Computed values

At the optB86b-vdW level, gamma-Ge3N4 in Fd-3m shows an a-axis length of 8.270 Å. In the lab, it shows a = 8.213 Å (γ, spinel).

At the PBE0 level, EuOs4Sb12 in No. 204 shows an a-axis length of 9.310 Å. In the lab, it shows a = 9.319 Å (X-ray diffraction).